ScHfP2 in R-3m by PBEsol → c13 91.28 GPa, c33 199.4 GPa, c44 108.9 GPa, Hill-averaged Poisson ratio 0.241, speed of sound (longitudinal, polycrystalline) 5.921 km s⁻¹, transverse elastic wave velocity in the polycrystal 3.457 km s⁻¹
ZrNbSi2Bi2 in P4mm by mBEEF → V/N 20.0 A^3/atom
tetragonal CSi7 in P-4m2 by r2SCAN → calculated band gap 0.00 eV
H-phase Ti2AlC, uniaxially strained by -1% along [1-100] by SevenNet-0 (machine-learned potential) → E_strained − E_unstrained 0.772 meV/atom, uniaxial normal stress (compression negative) -1.744 GPa
tetragonal AgGa2PSe2 in I-4m2 by PBEsol (remark: doubtful: the gap is so narrow that the bands may be inverted) → directionally averaged hole effective mass (harmonic mean) 0.102 mₑ
rhombohedral In2S3 in R-3c by HSE06 → a 6.586 angstrom, cell length c 17.66 angstrom, crystallographic density D_x 4.892 g/cm³, average distance from each atom to its closest neighbor 2.559 angstrom, shortest In–neighbor distance in the first coordination shell 2.559 angstrom, d_max from In to its first coordination shell 2.706 angstrom [experimental value: a = 6.561, c = 17.57 Å (diffraction); In2S3 (β, I41/amd): density = 4.63 g/cm³ (300 K)]
monoclinic PbC2O4 in C2/c by vdW-DF2 → directionally averaged hole effective mass (harmonic mean) 1.696 mₑ
orthorhombic BaLi2Pd in Cmcm by PET-OMat-S (machine-learned potential) → lowest ω_opt(Γ) (< 0 if imaginary) 51.40 cm^-1
hexagonal Co2Au2CuSb in P-6m2 by SevenNet-l3i5 (machine-learned potential) → formation enthalpy 0.21 eV atom⁻¹
HfWTi2Si4 in Pmm2, at 3 GPa by r2SCAN → DOS near E_F (about ±0.2 eV) 0.420 states/eV per atom
rhombohedral BaNiS2O8 in R-3, lattice parameters set to BaNiSe2O8 values by LAK → largest local magnetic moment (spin contribution) 1.777 μB
cubic Co7In in Fm-3m, P = 5 GPa by PBEsol → V/N 11.2 A^3/atom
tetragonal Zr2WAg in P4/mmm by LAK (remark: doubtful: it includes the strain energy of another functional's geometry) → formation enthalpy 0.13 eV atom⁻¹
tetragonal MgZrCuRh in P-42m by MACE-MPA-0 (machine-learned potential) → V/N 16.7 A^3/atom
triclinic Fe9Al8In4 in P1, under biaxial strain of +1.5% in the (100) plane by PBEsol → calculated band gap 0.00 eV
hexagonal ZrRuSi in P-62m, +3.6% [1-100]/[0001] shear strain by PBEsol → DOS near E_F (about ±0.2 eV) 0.464 states/eV per atom, E_strained − E_unstrained 8.105 meV/atom, shear stress τ 4.620 GPa
C7H3ClN2O2 in P-1, at 3 GPa by r²SCAN+D3(BJ)-ATM → V/N 10.5 A^3/atom [experimental value: C7H3ClN2O2 (P-1) at ambient pressure: volume = 12.91 Å³/atom (294 K, diffraction)]
tetragonal Hf5Au3 in P4/mmm, +4.5% [110]/[001] shear strain by r2SCAN → DOS near E_F (about ±0.2 eV) 0.621 states/eV per atom, E_strained − E_unstrained 8.569 meV/atom, shear stress τ 3.197 GPa
orthorhombic ordered Cd0.25Hg0.75S in Fmm2 by HSE06 → a 8.376 angstrom, unit-cell edge length b 8.372 angstrom, cell length c 11.85 angstrom, crystallographic density D_x 6.735 g/cm³, average distance from each atom to its closest neighbor 2.559 angstrom
orthorhombic Sc2TiO5 in Cmcm, under biaxial strain of +0.8% in the (001) plane by PBEsol → V/N 12.5 A^3/atom
baddeleyite (ZrO2), +2.25% [100]/[010] shear strain by r2SCAN → electron effective mass 1.58 mₑ
Cr2NbVO8 in Pmmm, on the lattice of Ti2NbVO8 by BLYP → magnetic moment per atom 0.50 μB per atom
monoclinic LaYbH2O4 in Pm by TASK → strong-absorption onset (α = 10 μm⁻¹) 6.701 eV, reflectance R at λ = 589 nm 7.954 %, refractive index at 589 nm 1.786, extinction coefficient at 589 nm 0.000, refractive index at 193 nm 2.224, extinction coefficient at 193 nm 0.042
rhombohedral Ba2ZnTeO6 in R-3m by PBEsol → electron effective mass 0.35 mₑ